DFT results

Calculations on Fe2Co2Ni (Imm2) with EAM (force field) (remark: doubtful: the cell and its end members may not have kept one structure) yield a mixing energy relative to Fe₂Ni₃ and Fe₂Co₃ in the Immm structure of 17.99 meV per atom.

Calculations on a (11-20) slab of 4H-zinc sulphide (P6₃mc) (7.6 Å thick) with r2SCAN meta-GGA yield an ionization energy of 6.4 eV. Measurements on ZnS (phase not stated) find an ionisation energy of 7.5 eV.

Calculations on Al2SSe (P-6m2) with r2SCAN+D4 yield a bulk modulus K of 31 GPa.

Calculations on In₄TeSSe₂ (Cm) with PBE+D3(BJ) yield a Voigt–Reuss–Hill shear modulus of 13.92 GPa, a Young's modulus (Voigt–Reuss–Hill average) of 35.47 GPa, a maximum zone-centre phonon frequency ω_max of the modelled cell of 261.0 cm-1 and a mixing energy relative to In₂TeSe and In₂SSe in the Cm structure of 9.436 meV per atom.

Calculations on a (11-20) slab of α-lithium aluminum oxide (R-3m) (7.1 Å thick) with PBE+D3(BJ) yield an ionization energy of 5.7 eV.

With DFT (PBE), we obtain for a neutral vacant Al site in wurtzite aluminum nitride (P6₃mc) (36-site supercell) a M_tot per cell of 3 Bohr magnetons and a largest on-site spin moment of 0.434 Bohr magnetons.

Calculations on RuPdSi₄ (R-3m) with DFT (PBEsol) yield an a-axis lattice constant of 4.006 Å and a c-axis lattice parameter of 19.77 Å.

With r2SCAN meta-GGA, we obtain for a Se-on-I substitution (next to 2 Au and 1 Li) in NaLiAu₂I₂Br₄ (P1) (with 16.7% selenium) an a-axis lattice constant of 6.893 Å, a b-axis lattice constant of 7.381 Å, a c-axis lattice parameter of 7.477 Å, an average distance from the dopant site to its 3 nearest neighbors of 2.671 Å and a relative change in volume per atom of -2.373 %.

Calculations on a free-standing 2D crystal of trigonal GST124 (layer number N = 1) with PBE+D2 yield a computed electronic band gap of 0.8 eV.

Calculations on Ta3Se4 (C2/m) with r2SCAN meta-GGA (remark: doubtful: it includes the strain energy of another functional's geometry) yield a formation energy of -0.8 eV/atom.

Calculations on Pb2HfTiO6 (Pmm2) with DFT (PBE) yield a computed largest Eg near the Fermi energy of 2.276 eV and a computed highest occupied to lowest unoccupied eigenvalue gap of 2.276 eV.

With DFT-LDA, we obtain for a free-standing 2D crystal of Zn₂NCl (R3m) (layer number N = 1) a computed electronic band gap of 0.5 eV. Experimentally, bulk Zn2NCl (Pna21) has a band gap of 3.21 eV.

Calculations on the (11-20) surface of ScY2AlO6 (P-6m2) (7.1 Å film) with DFT (PBE) yield an ionization energy of 5.1 eV.

Calculations on a free-standing 2D crystal of tetragonal iron(II) telluride (number of layers: 3) with DFT-LDA yield an electronic density of states near the Fermi level (within about 0.2 eV) of 0.643 states/eV per atom, a spin polarisation near the Fermi level of 35.81 % and a largest on-site spin moment of 2.376 Bohr magnetons.

With PBEsol+D3, we obtain for a neutral vacant In site (site 2 of 2) in In₂GaAl₂P₅ (Cm) (30-atom supercell, referenced to the pure elements) (remark: doubtful: it includes the strain energy of another functional's geometry) a defect formation energy of 4.0 eV.

With DFT (PBE), we obtain for HfGeO4 (P2/c) a computed electronic band gap of 3.3 eV.

Calculations on half-Heusler GdPtBi with DFT (PBEsol) yield a net spin moment of 2.3 μB/atom. Experimentally, it has a saturation moment per atom of 2.167 μB (single crystal, in a saturating field, 1.4 K, high-field magnetisation).

Calculations on a neutral vacant W site in C11b tungsten disilicide (27-site supercell) with r2SCAN+rVV10 yield an electronic density of states near the Fermi level (within about 0.4 eV) of 0.148 states/eV per atom.

With r2SCAN meta-GGA, we obtain for a neutral N interstitial in Zr4CN3 (C2/m) (32-atom cell, from the pure elements) a defect formation energy of 2.1 eV.

Calculations on a neutral vacant Ca site in CaCN₂ (calcium cyanamide) (C2/m) (-0.5% biaxial strain in the (0001) plane, 32-atom supercell) with WC (remark: doubtful: the moment doesn't fit the electron count, so bands are partly filled on this k-mesh) yield a M_tot per cell of 1.5 Bohr magnetons and a largest on-site spin moment of 0.139 Bohr magnetons.

With PET-OMat-S (machine-learned potential), we obtain for the (010) surface of CoAgAs4 (P21/c) (12.0 Å film) a γ_surf of 0.5 J/m^2.

With r2SCAN meta-GGA, we obtain for the (11-20) surface of AlBAs2 (R3m) (5.5 Å film) an ionization energy of 4.4 eV.

Calculations on a (11-20) slab of L11 PtCu (9.6 Å thick) with DFT (PBE) yield an electronic density of states near the Fermi level (within about 0.2 eV) of 0.588 states/eV per atom.

With WC, we obtain for a (10-11) slab of Ba₂P (R-3m) (11.7 Å thick) (remark: doubtful: it includes the strain energy of another functional's geometry) a γ_surf of 0.4 J/m^2.